First-principles data

Calculations on Si on the In site (Si_{In}) in In2Ba4O (I4_1/amd) (1/8 substitution) with PET-OMAD-S (machine-learned potential) yield a ΔE_sub of 0.35 eV. With HSE, we obtain for the (010) surface of HgZnS2 (Cm) (9.8 Å film) a conduction band minimum below the vacuum level of 4.20 eV. Calculations on the (101) surface of IrNiSn4 (P4/mmm) (14.5 Å film) with r²SCAN yield a mean distance to the closest neighbouring atom of 2.686 angstrom, a slab thickness between the outermost nuclei of 12.77 angstrom and a shortest interatomic distance d_min of 2.633 angstrom. Calculations on a neutral missing As atom (V_{As}) (site 1 of 6) in Al3InPAs3 (Pm) (32-atom host supercell, chemical potentials taken from the elemental phases) with PET-OMat-S (machine-learned potential) yield an energy of formation of 2.61 eV. With LDA, we obtain for N on the C site (N_{C}) (3-fold site) in Cr2Y2C3 (C2/m) (1/12 substitution) (remark: doubtful: it includes the strain energy of another functional's geometry) a ΔE_sub of -2.35 eV. Calculations on Nb4SeS7 (P3m1) with r2SCAN-L (remark: doubtful: it includes the strain energy of another functional's geometry) yield a formation energy from the elements of -1.13 eV atom⁻¹. Calculations on Se on the Si site (Se_{Si}) (site 1 of 2) in SiO2 (Ibam) (1/12 substitution) with DD-r2SCANH yield a calculated widest gap in the density of states around EF of 7.543 eV and a calculated energy of the lowest unoccupied state relative to the highest occupied state of 7.543 eV. Experimentally, undoped SiO2 (hexagonal, P3121) has a band gap of 8.9 eV (direct). Calculations on La4AsPTe2 (Pmm2) with PET-OMAD-S (machine-learned potential) yield a polycrystalline transverse sound velocity of 1.971 km s⁻¹ and a Debye characteristic temperature from elastic data of 210.9 K. Calculations on a neutral missing In atom (V_{In}) in InCu2Au (I-4m2) (36-atom host supercell, chemical potentials taken from the elemental phases) with optPBE-vdW (remark: doubtful: it includes the strain energy of another functional's geometry) yield an energy of formation of 0.36 eV. With HSE, we obtain for the (100) facet of Ag2GeSTe2 (Cmc2_1) (19.5-Å-thick slab) a calculated band gap of 1.03 eV. With MACE-MPA-0 (machine-learned potential), we obtain for La5Ag3 (P4/mmm) an average volume per atom of 30.1 Å³/atom. Calculations on a neutral missing Ba atom (V_{Ba}) in IrBa2O4 (P4/mmm) (28 atoms per supercell) with CAM-B3LYP (remark: not the ground state) yield a calculated widest gap in the density of states around EF of 1.266 eV, a calculated energy of the lowest unoccupied state relative to the highest occupied state of 0.000 eV, a net spin magnetisation per cell of 10 μ_B and a max. atomic spin moment ms of 1.165 μ_B. Experimentally, IrBa2O4 (I4/mmm) has a band gap of 0.11 eV (film, 295 K, optical absorption edge).